Task: estimate the PBEsol result for Ca3AlNSb2 (Immm).
Answer: volume 22.5 Å³ per atom

Experiment gives unstrained TiIr (P4/mmm) a volume of 14.74 Å³/atom (diffraction).
Q: What does HSE12s+SOC give for tetragonal TiIr (P4/mmm) (-0.8% uniaxial strain along [001])?
A: The volume is 14.6 Å³ per atom.

When unstrained Pd3Sn (Pm-3m) is measured, the volume is 15.71 Å³/atom (diffraction).
Q: What does r2SCAN give for L12 Pd$_{3}$Sn (+1.5% biaxial strain in the (111) plane)?
A: The volume is 16.4 Å³ per atom.

Task: estimate the PBEsol result for tetragonal YAu$_{2}$SnAl (P4/nmm).
Answer: volume 20.9 Å³ per atom

Task: estimate the PBEsol result for orthorhombic PbCd$_{3}$SeTe$_{3}$ (Pmm2).
Answer: volume 35.4 Å³ per atom

Task: estimate the LDA result for tetragonal RuPtPdSi$_{3}$ (P4mm).
Answer: volume 13.3 Å³ per atom

Q: What does MACE-MPA-0 (machine-learned potential) give for orthorhombic Ti$_{5}$SnGa$_{2}$O$_{2}$ (Amm2)?
A: The volume is 14.7 Å³ per atom.

Q: What does OFR2 give for HfRu3C (Pm-3m) (-1.6% biaxial strain in the (110) plane)?
A: The volume is 13.0 Å³ per atom.

When unstrained PbZrO3 (Pbam) is measured, the volume is 14.27 Å³/atom (100 K, diffraction).
Task: estimate the PBEsol result for rhombohedral PbZrO$_{3}$ (R-3) (+0.5% uniaxial strain along [0001]) (remark: doubtful: it relaxed to a cell whose proportions differ from the given one's by over 8%).
Answer: volume 16.1 Å³ per atom

Q: What does MACE-MPA-0 (machine-learned potential) give for monoclinic LaBiO$_{4}$ (C2/c) (-1% uniaxial strain along [010])?
A: The volume is 15.2 Å³ per atom.

Task: estimate the r2SCAN result for tetragonal LaYO$_{2}$Te (I4mm) (-1.6% biaxial strain in the (001) plane).
Answer: volume 20.4 Å³ per atom

Task: estimate the HSE06 result for Ti3V3MoMn (R-3).
Answer: volume 14.4 Å³ per atom

Measurements on unstrained TiRu (Pm-3m) find a volume of 14.42 Å³/atom (diffraction).
Task: estimate the SevenNet-l3i5 (machine-learned potential) result for B2 TiRu (Pm-3m) (-0.5% uniaxial strain along [111]).
Answer: volume 14.7 Å³ per atom

Task: estimate the Stillinger-Weber (force field) result for rhombohedral ordered Cd$_{0.25}$Hg$_{0.75}$S (R3m) (-1.2% uniaxial strain along [11-20]).
Answer: volume 24.9 Å³ per atom

Q: What does r2SCAN give for orthorhombic SrHfO$_{3}$ (Cmcm) (-1% uniaxial strain along [100])?
A: The volume is 20.8 Å³ per atom.

In experiments on ZrPtSi (Pnma), the volume is 16.17 Å³/atom (295 K, diffraction).
Q: What does BLYP give for hexagonal ZrPtSi (P-62m)?
A: The volume is 17.5 Å³ per atom.

Q: What does HSE06 give for Y2GaAl4Si (Amm2) (-1.5% biaxial strain in the (001) plane)?
A: The volume is 18.8 Å³ per atom.

Task: estimate the r²SCAN+rVV10 result for RhCuF6 (C2/m) (C2/m order with 33% unlike pairs).
Answer: volume 11.9 Å³ per atom

When TaSn2 (Fddd) is measured, the volume is 22.04 Å³/atom (diffraction).
Q: What does HSE06 give for orthorhombic TaSn$_{2}$ (Fddd)?
A: The volume is 22.2 Å³ per atom.

Q: What does SevenNet-0 (machine-learned potential) give for rhombohedral MnCo (R-3m) (remark: not the ground state)?
A: The volume is 10.4 Å³ per atom.

Task: estimate the SCAN+rVV10 result for GeSb4Se7 (P-3m1) (+1% uniaxial strain along [1-100]).
Answer: volume 26.4 Å³ per atom

Experiment gives unstrained TiO2 (Pnma) a volume of 11.43 Å³/atom (diffraction).
Q: What does PET-OMat-S (machine-learned potential) give for ramsdellite-type TiO$_{2}$ (-2.4% uniaxial strain along [001])?
A: The volume is 11.6 Å³ per atom.

Q: What does HSE06 give for rhombohedral SrSiF$_{6}$ (R-3)?
A: The volume is 16.1 Å³ per atom.

Q: What does PBEsol give for trigonal CsCdBiBr$_{6}$ (P-31c)?
A: The volume is 40.5 Å³ per atom.

Q: What does PET-OMat-S (machine-learned potential) give for tetragonal ordered AlP$_{0.5}$Sb$_{0.5}$ (I-42d)?
A: The volume is 25.0 Å³ per atom.

Task: estimate the SevenNet-0 (machine-learned potential) result for hexagonal YZnAl (P6$_{3}$/mmc).
Answer: volume 20.8 Å³ per atom

Task: estimate the r2SCAN result for monoclinic Ti$_{3}$PtSi$_{4}$ (Pm) (+1.5% uniaxial strain along [001]).
Answer: volume 14.8 Å³ per atom

Task: estimate the PET-OMAD-S (machine-learned potential) result for rhombohedral ordered In$_{0.6}$Ga$_{0.4}$As$_{0.2}$Sb$_{0.8}$ (R3m).
Answer: volume 30.9 Å³ per atom

Q: What does PBEsol give for orthorhombic Ta$_{3}$W$_{3}$Cr$_{2}$ (Immm)?
A: The volume is 15.3 Å³ per atom.

Task: estimate the SevenNet-l3i5+D3(BJ) (machine-learned potential) result for trigonal SrNb$_{2}$Se$_{6}$ (P-31m).
Answer: volume 26.5 Å³ per atom

Experiment gives C16H8N2 (P-1) at ambient pressure a volume of 10.40 Å³/atom (293 K, diffraction).
Task: estimate the r²SCAN+D3(BJ) result for triclinic C$_{16}$H$_{8}$N$_{2}$ (P-1) (at 1.5 GPa).
Answer: volume 9.2 Å³ per atom

In experiments on SiP (Cmc21), the volume is 20.64 Å³/atom (293 K, diffraction).
Task: estimate the r²SCAN+rVV10 result for SiP (R-3m).
Answer: volume 20.4 Å³ per atom